Compound & Space group & Theory & Bulk modulus [GPa] & experimental value \\
\hline
orthorhombic ScIrH$_{3}$ & Cmcm & r2SCAN & 130 & - \\
tetragonal Fe$_{6}$H & P4/mmm & r2SCAN & 174 & - \\
orthorhombic YMgPTe & Pnma & r2SCAN+rVV10 & 67 & - \\
tetragonal Ti$_{3}$MoAl$_{2}$ & P4/mmm & r2SCAN & 134 & - \\
Cs2RuO4 & Pnma & r2SCAN & 23 & - \\
rhombohedral ZnAlAsTe & R3m & r2SCAN & 62 & - \\
tetragonal CuMgNi$_{2}$O$_{4}$ & I4/mmm & r2SCAN+U & 193 & - \\
cubic Co$_{2}$Pd$_{6}$B & Fm-3m & r2SCAN & 174 & - \\
orthorhombic Mo$_{2}$Mn$_{4}$Zn$_{3}$Al$_{2}$B$_{2}$ & Cmmm & r2SCAN & 129 & - \\
Mn2B5 & P63/mmc & r2SCAN & 295 & - \\
orthorhombic Th$_{3}$IrH$_{4}$O$_{4}$ & Amm2 & r2SCAN+rVV10 & 162 & - \\
monoclinic ZrTi$_{2}$Mo$_{2}$N$_{5}$ & C2/m & r2SCAN & 280 & - \\
SnRhNa2O6 & P21/c & r2SCAN & 136 & - \\
rhombohedral InSnTe & R-3m & r2SCAN & 20 & - \\
orthorhombic TaRhGe & Pnma & r2SCAN+D4 & 241 & - \\
β-NaAlO$_{2}$ & - & r2SCAN+rVV10 & 90 & - \\
orthorhombic Hg$_{2}$CdTe$_{2}$S & Cmc2$_{1}$ & r2SCAN+rVV10 & 48 & - \\
monoclinic As$_{2}$O$_{3}$F$_{4}$ & C2/c & r2SCAN & 19 & - \\
orthorhombic LiCu$_{5}$Al$_{6}$Te$_{12}$ & P222$_{1}$ & r2SCAN & 51 & - \\
Mn3RhB & Pm-3m & r2SCAN & 112 & - \\
spinel CuZr$_{2}$S$_{4}$ & - & r2SCAN & 95 & - \\
monoclinic Ni$_{7}$Fe$_{22}$O$_{40}$ & P2 & r2SCAN+U & 187 & - \\
monoclinic FeGa$_{3}$ & P2/c & r2SCAN & 71 & - \\
SrFeP2O7 & P21/c & r2SCAN+U & 70 & - \\
orthorhombic MgV$_{3}$O$_{7}$ & Pnma & r2SCAN+U & 80 & - \\
cubic FeF$_{3}$ & Fd-3m & r2SCAN+U & 59 & FeF3 (R-3c): bulk modulus 12 GPa (powder, high-pressure energy-dispersive X-ray diffraction) \\
tetragonal Fe$_{2}$NiPt & P4/mmm & r2SCAN & 202 & - \\
monoclinic La$_{4}$Cu$_{4}$O$_{9}$ & Pm & r2SCAN+U & 100 & - \\
orthorhombic MgVSiO$_{4}$ & Pnma & r2SCAN & 137 & - \\
cubic Ta$_{3}$WMn$_{4}$ & Im-3m & r2SCAN & 268 & - \\
tetragonal WSi$_{2}$ & - & r2SCAN & 235 & bulk modulus 222 GPa \\
Zn2InAsN4 & I-42m & r2SCAN & 165 & - \\